Crystal	Space group	Case	Functional	Remark	Result	measured
Ni2LuB2C	I4/mmm	ε_[001] = +1%, uniaxial	DFT-PBEsol	-	average volume per atom 10.3 Å^3/atom	-
BaCa3CdTe5	Cm	-	DFT-PBEsol	-	avg. NN distance at the Cd site (6 neighbors) 3.088 Å	-
Nb2H	C222	-	PET-OMAD-S (machine-learned potential)	-	average volume per atom 12.7 Å^3/atom	-
Th2As2Se	P-3m1	-	DFT-PBEsol	-	heat of formation -1.21 eV per atom	-
SrCaAu2P2	Imm2	-	PET-OMat-S (machine-learned potential)	-	Voigt–Reuss–Hill shear modulus 32.54 GPa; aggregate Young's modulus Y (VRH) 83.66 GPa; highest zone-center phonon frequency of the computed cell 303.8 cm⁻¹; ΔE_mix vs. P63/mmc SrAuP and P63/mmc CaAuP 9.850 meV atom⁻¹; Voigt-Reuss-Hill Poisson ratio ν_VRH 0.285; polycrystalline longitudinal sound velocity 3.882 km/s	-
CdP4	P21/c	-	HSE06@PBE	-	calculated minimum vertical band gap 1.017 eV	band gap 0.91 eV
Al4PtCuIr2	C222	-	DFT-r2SCAN	-	lowest ω_opt(Γ) (< 0 if imaginary) 84.33 cm⁻¹	-
Hg2Cd3MgTe6	P3m1	-	DFT-PBEsol	-	C44 10.71 GPa; Voigt-Reuss-Hill Poisson ratio ν_VRH 0.353; polycrystalline longitudinal sound velocity 3.056 km/s; S-wave velocity of the polycrystalline material 1.455 km/s; Θ_D (elastic) 150.1 K	-
LuSbI6	C2	-	r2SCAN+D3(BJ)	-	CBM effective mass 1.06 m_0	-
LiHIBr	Cm	-	AFQMC	-	energy of cohesion 2.557 eV per atom	-
SnSe2	R3m	-	r2SCAN+D3(BJ)	-	lowest ω_opt(Γ) (< 0 if imaginary) 56.79 cm⁻¹	-
AlTl2NaF6	Fm-3m	-	mTASK	-	hole effective mass (harmonic mean over directions) 1.297 m_0	-
L12 PtCo3	-	-	AM05	-	D(E) averaged from about 0.2 eV below to about 0.2 eV above E_F 1.215 states/eV per atom; Fermi velocity averaged over the Fermi surface 3.294 10⁵ m/s; spin polarisation of the electronic states near the Fermi level -63.53 %; Voigt–Reuss–Hill shear modulus 118.1 GPa; aggregate Young's modulus Y (VRH) 303.8 GPa; C11 326.9 GPa	-
LuY2La3Se3S3	Cm	-	HSE12s	-	calculated bandgap 0.00 eV	-
Ti2AlC	R3m	-	DFT-r2SCAN	-	D(E) averaged from about 0.2 eV below to about 0.2 eV above E_F 0.332 states/eV per atom; Fermi velocity averaged over the Fermi surface 4.357 10⁵ m/s; isotropically averaged Drude plasma energy 3.577 eV; intraband plasma energy for polarisation parallel to the basal plane 4.272 eV; intraband plasma frequency ω_p (E ∥ c) 1.367 eV; mean ρ_0 × λ over crystal directions 19.36 10⁻¹⁶ Ω m²	-
AlNiZnHf	F-43m	-	DFT-HSE06	doubtful: it includes the strain energy of another functional's geometry	heat of formation -0.42 eV per atom	-